Computed values

Crystal	Space group	Case	Functional	Remark	Result	experimental value
TaSi2	P3_112	neutral interstitial H, supercell size: 27 atoms	DFT-PBEsol	-	DOS near E_F (about ±0.4 eV) 0.296 states/eV per atom	-
CoNi3Si8	Pm-3m	neutral Si interstitial, 24-atom cell, from the pure elements	SevenNet-l3i5 (machine-learned potential)	-	formation energy E_f 3.03 eV	-
Si2CGe	R3m	-	DFT (LDA)	-	DOS near E_F (about ±0.4 eV) 0.201 states/eV per atom	-
D019 ZrNi3	-	-	DFT (LDA)	-	DOS near E_F (about ±0.4 eV) 0.362 states/eV per atom	-
CuInSSe	R3m	-	PET-MAD-S 1.6 (machine-learned potential)	-	second-order elastic constant C44 10.69 GPa; Poisson's ratio ν_H in the Hill approximation 0.342; longitudinal sound velocity v_l (polycrystalline) 3.945 km s⁻¹; polycrystalline shear wave velocity 1.933 km s⁻¹; Θ_D (elastic) 228.4 K	-
HfMoC	P3m1	neutral Mo vacancy defect, 27-site supercell, all Δμ = 0 relative to the elemental phases	DFT-PBE	-	formation energy E_f 3.82 eV	-
WCu5	P6_322	W-site Nb, with 25% niobium	revPBE	-	DOS near E_F (about ±0.4 eV) 0.626 states/eV per atom	-
tetragonal WSi2	I4/mmm	Re substituting for W, 1 in 9	DFT-PBE	-	DOS near E_F (about ±0.4 eV) 0.149 states/eV per atom	-
orthorhombic GeS	-	two-dimensional crystal, 3-layer-thick film	DFT (LDA)	-	computed energy gap 1.27 eV	GeS (Pnma): band gap 1.6 eV (nanostructure, 60 layers, absorption edge)
Co2GeSi	P2_1	(001)-oriented surface, t_film = 17.9 Å	LAK	doubtful: it includes the strain energy of another functional's geometry	surface energy 1.74 J/m²	-
InGa2AlO6	R3	Al-site Ge, substituted fraction x = 1/4	PET-OMat-S+D3(BJ) (machine-learned potential)	-	energy of substitution 4.20 eV	-
HgCd2ZnO4	P3m1	(11-20) surface, 5.2 Å film	vdW-DF2	-	E_vac − E_VBM 5.75 eV	-
diamond-cubic Ge	Fd-3m	(110) surface, 8.0 Å film, hydrogen-capped	DFT-PBE	-	computed energy gap 0.81 eV	-
wurtzite AgBr	P63mc	-	DFT (LDA)	-	computed E_g (direct) 0.727 eV	AgBr (phase not stated): smallest direct gap 4.44 eV (4.2 K, exciton peak plus binding energy, optical absorption)
tetragonal YOCl	P4/nmm	neutral H interstitial, 24-atom cell	DFT-PBEsol	doubtful	net spin magnetisation per cell 0.001 μB; largest local magnetic moment (spin contribution) 0.000 μB	-
Zn2SSe	Pmc2_1	(010)-oriented surface, t_film = 20.5 Å	DFT-PBE	-	computed E_g (direct) 1.589 eV	-
CdHgZn2Se2S2	Pm	Hg-site Li, substituted fraction x = 1/4	DFT-PBE	-	computed widest DOS gap near the Fermi level E_F 0.801 eV; computed ε(lowest unoccupied) − ε(highest occupied) 0.000 eV	-
Hf2ZrSSe5	Cm	-	PET-OMAD-S+D3(BJ) (machine-learned potential)	-	atomic volume 22.2 A^3/atom	-
CaCdC2O6	R-3	-	PBEsol+D3	-	effective mass of electrons 0.87 mₑ	-
Ti2HfCN2	Imm2	-	DFT-PBEsol	-	enthalpy of formation -1.59 eV atom⁻¹	-
bcc Ta	-	(001)-oriented surface, t_film = 5.0 Å	revPBE+SOC	-	DOS near E_F (about ±0.2 eV) 0.845 states/eV per atom	-
YNbPd	I4mm	(110) surface, 6.8 Å film	DFT-PBE	doubtful: it includes the strain energy of another functional's geometry	surface energy 1.19 J/m²	-
double perovskite Cs2AgInF6	Fm-3m	(110) surface, 6.4 Å film	DFT-PBEsol	-	E_vac − E_VBM 6.27 eV	-
pyrochroite H2MnO2	P-3m1	two-dimensional crystal, 2-layer-thick film	rev-vdW-DF2	not the ground state	geometric thickness (center to center of the outermost atoms) 8.720 Å; mean spacing of neighbouring layers 4.633 Å	-
WMoS3Se	P3m1	neutral S vacancy defect (site 2 of 6), supercell size: 36 atoms	HSE06@PBE	-	computed widest DOS gap near the Fermi level E_F 0.974 eV; computed ε(lowest unoccupied) − ε(highest occupied) 0.974 eV	-
scheelite-type HfGeO4	-	(001)-oriented surface, t_film = 5.3 Å	DFT (LDA)	-	computed E_g (direct) 3.416 eV	-
GeSb2SeTe3	R3m	-	DFT-r2SCAN	doubtful	effective mass of electrons 0.13 mₑ	-
NaLiNb2O6	R3	-	HSE06@PBE	-	computed energy gap 5.07 eV	-
Ga4TeSeS2	P3m1	Ga-site Al (site 4 of 4), substituted fraction x = 1/16	PBE+D3(BJ)	-	a 3.774 Å; c lattice constant 15.94 Å; average nearest-neighbor distance at the 4-coordinate dopant site 2.379 Å; change in cell volume per atom -0.108 %	-
NbMo5	P2/m	(100) surface, 11.0 Å film	DFT-PBEsol	-	work function 3.53 eV	-
Ta4Co2N	Fd-3m	neutral Co vacancy defect, 28-site supercell, all Δμ = 0 relative to the elemental phases	PET-OMat-S (machine-learned potential)	-	formation energy E_f 1.40 eV	-
AgInCr4Se8	F-43m	-	DFT-PBEsol	doubtful	DOS near E_F (about ±0.4 eV) 0.122 states/eV per atom; spin polarization around the Fermi energy 51.64 %	-